First-principles data

Compound & Symmetry & Functional & Remark & Result & lab value \\
\hline
MgB2O4 & I-4 & G0W0 with the Bethe-Salpeter equation (from r2SCAN) & estimated for the indirect exciton, with the direct one at 9.84 eV & calculated optical gap by G0W0 and the Bethe-Salpeter equation 9.54 eV & - \\
Li4Si3(BF4)4F12 & R3 & G0W0 with the Bethe-Salpeter equation (from r2SCAN) & - & calculated optical gap by G0W0 and the Bethe-Salpeter equation 11.27 eV; energy of the lowest direct exciton by G0W0 and the Bethe-Salpeter equation 11.27 eV; calculated binding energy of the exciton that the optical gap counts 2.22 eV & - \\
orthorhombic YRhO$_3$ & Pnma, orthorhombic & G0W0 with the Bethe-Salpeter equation (from r2SCAN) & - & calculated optical gap by G0W0 and the Bethe-Salpeter equation 1.74 eV; energy of the lowest direct exciton by G0W0 and the Bethe-Salpeter equation 1.74 eV; calculated binding energy of the exciton that the optical gap counts 0.39 eV & - \\
orthorhombic Ga$_3$AlN$_4$ & Pmn2$_1$, orthorhombic & G0W0 with the Wannier-Mott model (from r2SCAN) & with the binding by the Wannier-Mott model & calculated optical gap by G0W0 and the Bethe-Salpeter equation 4.11 eV; energy of the lowest direct exciton by G0W0 and the Bethe-Salpeter equation 4.11 eV & Al0.25Ga0.75N (alloy): optical gap 4.2 eV (film, nanostructure, 10 K, approximate absorption edge, waveguide layer in GaN quantum dot heterostructure, photoluminescence excitation) \\
triclinic C$_{28}$H$_2$O$_{10}$N$_{28}$S$_4$ & P-1, triclinic & G0W0 with the Bethe-Salpeter equation (from r2SCAN) & - & calculated optical gap by G0W0 and the Bethe-Salpeter equation 3.59 eV; energy of the lowest direct exciton by G0W0 and the Bethe-Salpeter equation 3.60 eV; calculated binding energy of the exciton that the optical gap counts 1.11 eV; binding energy of the lowest singlet exciton on G0W0's levels 1.11 eV & - \\
triclinic C$_{14}$H$_6$N$_6$Se & P-1, triclinic & G0W0 with the Bethe-Salpeter equation (from r2SCAN) & - & calculated optical gap by G0W0 and the Bethe-Salpeter equation 1.12 eV; energy of the lowest direct exciton by G0W0 and the Bethe-Salpeter equation 1.16 eV; calculated binding energy of the exciton that the optical gap counts 0.56 eV & - \\
wakefieldite (YVO$_4$) & - & G0W0 with the Bethe-Salpeter equation (from r2SCAN) & - & calculated optical gap by G0W0 and the Bethe-Salpeter equation 4.17 eV; energy of the lowest direct exciton by G0W0 and the Bethe-Salpeter equation 4.17 eV; calculated binding energy of the exciton that the optical gap counts 1.03 eV & band gap 3.8 eV (zircon, single crystal, optical absorption and reflectance) \\
trigonal Cs$_3$Sb$_2$Br$_6$Cl$_3$ & P-3m1, trigonal & G0W0 with the Bethe-Salpeter equation (from r2SCAN) & - & calculated optical gap by G0W0 and the Bethe-Salpeter equation 3.14 eV; energy of the lowest direct exciton by G0W0 and the Bethe-Salpeter equation 3.14 eV; calculated binding energy of the exciton that the optical gap counts 0.26 eV & - \\